DFT results

Within DFT (PBE), Ba2LaTaO6 (space group R-3) (uniaxial strain ε = -2.25% along [0001]) is found to have an average volume per atom of 16 Å3/atom. CoFe (space group R-3m) (initialized in the R-3m phase) was studied in DFT (PBE), where its average volume per atom equals 11 Å3/atom. Measurements on CoFe (Pm-3m) find a volume of 11.66 Å³/atom (diffraction). Pb2HfTiO6 (space group Amm2) was studied in SevenNet-l3i5 (machine-learned potential), where its average volume per atom equals 14 Å3/atom. Within DFT (PBE), MnPtNi2 (space group Pmm2) (-1.6% biaxial strain in the (010) plane) is found to have an average volume per atom of 13 Å3/atom. Within DFT (PBE), TiVSi4 (space group F222) is found to have an average volume per atom of 13 Å3/atom. Within r2SCAN meta-GGA, thorium oxide (space group P42/mnm) is found to have an average volume per atom of 17 Å3/atom. In experiments on ThO2 (Fm-3m), the volume is 14.57 Å³/atom (diffraction). FeCo9 (space group P-6m2) was studied in MEAM (force field), where its average volume per atom equals 11 Å3/atom. Within DFT (PBE), BaMnAsBi (space group I4/mmm) is found to have an average volume per atom of 29 Å3/atom. Within SevenNet-l3i5 (machine-learned potential), ferroelectric LN is found to have an average volume per atom of 11 Å3/atom. Measurements on LiNbO3 (R3c) find a volume of 10.62 Å³/atom (diffraction). Within DFT (PBE), spinel magnesium gallium oxide is found to have an average volume per atom of 11 Å3/atom. Within DFT (PBEsol), CsKGe2Br6 (space group Pm) (-1% uniaxial strain along [100]) is found to have an average volume per atom of 34 Å3/atom. Within r2SCAN meta-GGA, WVGeSi3 (space group Cm) is found to have an average volume per atom of 13 Å3/atom. NiMn (space group R-3m) ((0001) biaxial strain, ε = +1.5%) was studied in DFT-LDA, where its average volume per atom equals 10 Å3/atom. Experimentally, unstrained NiMn (P4/mmm) has a volume of 11.89 Å³/atom (diffraction). Within DFT (PBEsol), LaIr3 (space group R-3m) ((0001) biaxial strain, ε = -0.8%) is found to have an average volume per atom of 18 Å3/atom. Cu2TiSnO6 (space group R3) was studied in DFT (PBEsol), where its average volume per atom equals 11 Å3/atom. Within SevenNet-0 (machine-learned potential), bismuth cobaltate (space group P4mm) (6 GPa) is found to have an average volume per atom of 11 Å3/atom. Within DFT-LDA, Sb2As2Se3Te3 (space group Pm) is found to have an average volume per atom of 28 Å3/atom. MoSi2-type AlAu2 (space group I4/mmm) was studied in DFT (PBE), where its average volume per atom equals 17 Å3/atom. Within SevenNet-l3i5 (machine-learned potential), La2CH (space group R-3m) is found to have an average volume per atom of 20 Å3/atom. Within DFT (PBEsol), hcp elemental silver (space group P63/mmc) is found to have an average volume per atom of 17 Å3/atom. Experimentally, it has a volume of 17.81 Å³/atom (diffraction). Within rVV10, ordered In0.5Ga0.5Sb (space group P3m1) is found to have an average volume per atom of 34 Å3/atom. Within DFT (PBE), GeBiGaSe4 (space group I-4m2) is found to have an average volume per atom of 25 Å3/atom. ordered Mg0.5Zn0.5O (space group R-3m) was studied in r²SCAN+rVV10, where its average volume per atom equals 9 Å3/atom. Ba3HfTi2O9 (space group P4mm) was studied in DFT (PBE), where its average volume per atom equals 14 Å3/atom. ordered Mg0.6Cd0.4O (space group I4/mmm) ((100) biaxial strain, ε = +2.4%) was studied in DFT (PBEsol), where its average volume per atom equals 12 Å3/atom. AgGaCl2Br2 (space group C2/m) was studied in rev-vdW-DF2, where its average volume per atom equals 25 Å3/atom. Within DFT-LDA, LiBe2SiGe (space group P4/nmm) is found to have an average volume per atom of 14 Å3/atom. Mo2Ni (space group Fm-3m) (3 GPa) was studied in DFT-LDA, where its average volume per atom equals 15 Å3/atom. WMo2S6 (space group Cm) (uniaxial strain ε = +0.75% along [010]) was studied in MACE-MPA-0+D3(BJ) (machine-learned potential), where its average volume per atom equals 18 Å3/atom. Within rigid-ion Morse (force field), Zn2SnSiO6 (space group R3) is found to have an average volume per atom of 10 Å3/atom. Within Vashishta (force field), 3C-carborundum (uniaxial strain ε = -1.5% along [110]) is found to have an average volume per atom of 10 Å3/atom. In experiments on unstrained SiC (F-43m), the volume is 10.35 Å³/atom (diffraction). Within PET-OMAD-S+D3(BJ) (machine-learned potential), CdI2-type nickel(IV) oxide ((0001) biaxial strain, ε = +0.75%) is found to have an average volume per atom of 10 Å3/atom.